Calculations on CsRbO (cesium rubidium oxide) (space group F-43m) (-0.5% biaxial strain in the (001) plane) with DFT-PBEsol yield a crystallographic density D_x of 4.793 g/cm³, an average nearest-neighbor distance of 2.976 Å, a shortest O–neighbor distance in the first coordination shell of 2.976 Å, a longest center-to-vertex distance in the O coordination polyhedron of 2.976 Å and a lattice strain perpendicular to the (001) planes of 0.116 %.

Calculations on VSSe (space group P63mc) (on the lattice of SnSSe) with DFT (LDA) yield a N(E) within ~0.2 eV of E_F of 1.265 states/eV per atom, a spin polarisation in the vicinity of the Fermi level of 88.11 % and a maximum local spin moment of 1.168 Bohr magnetons.

With r²SCAN+D4, we obtain for ordered In0.5Ga0.5S (space group P-6m2) a computed VBM–CBM gap of 1.42 eV.

With DFT-PBEsol, we obtain for HfZr3Si4 (space group Pm) a N(E) within ~0.2 eV of E_F of 0.258 states/eV per atom.

Calculations on HfWSn2O8 (hafnium tungsten tin oxide) (space group Pmmm) with DFT-PBEsol yield a formation energy from the elements of -2.15 eV per atom.

With HSE06@PBE, we obtain for Mg5ZnSe6 (space group Cmmm) a computed VBM–CBM gap of 1.38 eV.

With DFT-PBEsol, we obtain for ScInN2 (space group P3m1) (-3% biaxial strain in the (0001) plane) a cell volume per atom of 14.4 Å³/atom.

With HSE06@PBE, we obtain for GeSi5C6 (space group P3m1) (+3% uniaxial strain along [11-20]) a computed VBM–CBM gap of 2.23 eV.

Calculations on GaB4P5 (space group Imm2) (at 0.5 GPa) with DFT-PBE yield a cell volume per atom of 13.3 Å³/atom.

Calculations on TaNbS5 (space group I4mm) with DFT (LDA) yield a N(E) within ~0.2 eV of E_F of 0.439 states/eV per atom.

Calculations on HgBe2S2Se (space group Imm2) with DFT-PBEsol yield a cell volume per atom of 18.0 Å³/atom.

With GW (G₀W₀@PBE), we obtain for rutile TiO2 (space group P42/mnm) (-3% biaxial strain in the (001) plane) a computed VBM–CBM gap of 3.23 eV. Experimentally, unstrained TiO2 (rutile, P42/mnm) has a band gap of 3.0 eV (bulk).

Calculations on Cu2InGaO4 (copper indium gallium oxide) (space group P-3m1) with rSCAN (remark: doubtful) yield a harmonic average of the effective mass of holes over crystal directions of 3.106 m_e.

With DFT-PBE, we obtain for Ni4SiGe3 (space group Cm) a N(E) within ~0.2 eV of E_F of 0.396 states/eV per atom.

Calculations on Pb2ZrTiO6 (space group Pmm2) (+1% biaxial strain in the (001) plane) with DFT (r2SCAN) (remark: doubtful) yield an electron effective mass of 1.16 m_e.

With PET-OMat-S (machine-learned potential), we obtain for Heusler FeCo2In (+1.5% biaxial strain in the (001) plane) a strain energy of 2.770 meV per atom and a mean in-plane stress σ_∥ (positive = tensile) of 2.263 GPa.

Calculations on Hf3SnO8 (space group P-43m) with DFT-PBE yield a K_0 of 221 GPa.

With PET-MAD-S 1.6+D3(BJ) (machine-learned potential), we obtain for ScSb3Se2Te4 (space group Pm) a cell volume per atom of 30.4 Å³/atom.

With DFT (r2SCAN), we obtain for Cs2RbYF6 (cesium rubidium yttrium fluoride) (space group Fm-3m) a cell volume per atom of 22.4 Å³/atom. Experiment gives Cs2RbYF6 (Fm-3m) a volume of 22.29 Å³/atom (diffraction).

Calculations on LiTiWO5 (space group Amm2) (+1.5% uniaxial strain along [001]) with DFT-PBE (remark: doubtful) yield a N(E) within ~0.4 eV of E_F of 0.295 states/eV per atom.

Calculations on B4 MgO (+3% biaxial strain in the (11-20) plane) with rigid-ion Morse (force field) (remark: without LO-TO splitting) yield a highest-frequency Γ mode without LO–TO splitting of 599 cm-1. When unstrained MgO (rocksalt, Fm-3m) is measured, the highest zone-centre phonon is 401 cm⁻¹ (powder, IR absorption).

With DFT-PBEsol, we obtain for CdN2 (cadmium nitride) (space group I4/mmm) an electron effective mass of 2.54 m_e.

Calculations on ordered Hf0.5Zr0.5S2 (space group P-3m1) (-0.8% biaxial strain in the (0001) plane) with GW (G₀W₀@PBE) yield a computed VBM–CBM gap of 1.48 eV.

With HSEsol, we obtain for MgTiO3 (magnesium titanium oxide) (space group P4mm) (at 15 GPa) a computed VBM–CBM gap of 4.22 eV. In the lab, MgTiO3 (geikielite, R-3) at ambient pressure shows a band gap of 3.7 eV.